[PBEsol] NbPt6Zn [P4/mmm]: volume per atom = 14.9 Å^3/atom
[PBE0] lutetium tantalate [No. 36], +3% uniaxial strain parallel to [001]: calculated band-gap energy = 5.79 eV
[HISS] scandium monotelluride [No. 194], ε_biax = +0.75% in the (10-10) plane: volume per atom = 25.1 Å^3/atom [expt.: unstrained ScTe (P63/mmc): volume 24.71 Å³/atom (293 K, diffraction)]
[r2SCAN+D3(BJ)] TiSn3SSe7 [No. 156], ε_biax = +1.5% in the (0001) plane: calculated Eg^dir = 0.553 eV
[PET-OMat-S (machine-learned potential)] SrAgTeI [No. 129]: lowest q = 0 optical phonon frequency ν_opt (minus sign if imaginary) = 16.15 cm-1
[PET-OMAD-S (machine-learned potential)] Mg4InSe5 [I4/mmm]: lowest q = 0 optical phonon frequency ν_opt (minus sign if imaginary) = 42.18 cm-1
[HSE12s] W4PdGaS8 [No. 216]: calculated band-gap energy = 0.00 eV
[HSE06] LaPtAu2 [No. 15], P = 4.5 GPa: electronic DOS in a window of about ±0.2 eV centered on the Fermi energy = 0.307 states/eV per atom
[PBEsol] Eu2PBr [R-3m] (remark: doubtful: the average over energy may be far from the value at the Fermi level itself, and can even change the other way): electronic DOS in a window of about ±0.2 eV centered on the Fermi energy = 2.542 states/eV per atom
[r2SCAN] ordered In0.5Sc0.5N [No. 164]: lowest q = 0 optical phonon frequency ν_opt (minus sign if imaginary) = 117.5 cm-1
[EAM (force field)] L12 PdCu3, uniaxially strained by +1.5% along [110], zero transverse strain: E_strained − E_unstrained = 1.525 meV atom⁻¹, uniaxial stress (tension positive) = 2.496 GPa
[MS0] ReNiSn [No. 215], P = 5 GPa: calculated band-gap energy = 0.00 eV
[PET-MAD-S 1.6+D3(BJ) (machine-learned potential)] ordered WS1.5Se0.5 [No. 160], ε_biax = -1.2% in the (0001) plane: E_strained − E_unstrained = 5.058 meV atom⁻¹, mean biaxial stress (tension positive) = -3.679 GPa
[r2SCAN] MgLaPtIn3 [No. 51], (001) plane strained biaxially by -4.5%, remaining dimensions unchanged: mean NN distance = 2.744 angstrom, min. Mg–1NN distance = 2.536 angstrom, longest center-to-vertex distance in the Mg coordination polyhedron = 2.536 angstrom
[TPSS] LuScTa2O8 [P2]: calculated Eg^dir = 4.273 eV
[HSE06] Ba4Mg4AsP3O2 [No. 38], ε_biax = -3% in the (010) plane: calculated band-gap energy = 0.78 eV
[PET-OMat-S+D3(BJ) (machine-learned potential)] BaScAuTe3 [No. 63], ε_biax = -2.4% in the (001) plane: E_strained − E_unstrained = 10.97 meV atom⁻¹, mean biaxial stress (tension positive) = -2.640 GPa
[LDA] CoCuAs [P4/nmm]: magnetic moment per atom = 0.00 Bohr magnetons per atom
[HSE06] Na2Ba2UO2S4 [No. 2], +1.2% uniaxial strain parallel to [001] (remark: doubtful): average electron effective mass = 3.69 mₑ
[HSE06] Ca5N2SeS [Cm]: average electron effective mass = 0.32 mₑ
[PET-MAD-S 1.6 (machine-learned potential)] Y4SnN5 [I4/m]: Hill shear modulus = 108.0 GPa, isotropic Young's modulus in the Voigt–Reuss–Hill (VRH) scheme = 258.5 GPa, c11 = 271.9 GPa, c12 = 57.48 GPa, c13 = 76.53 GPa, c33 = 319.4 GPa
[HSE06] MgZn5Se6 [No. 189]: calculated band-gap energy = 1.20 eV
[HSE06] bismuth ferrite [No. 99], -1.5% uniaxial strain parallel to [100]: calculated band-gap energy = 3.00 eV
[BEEF-vdW] Ir2AgCu4 [R3m] (remark: doubtful: it includes the strain energy of another functional's geometry): formation energy = 0.13 eV atom⁻¹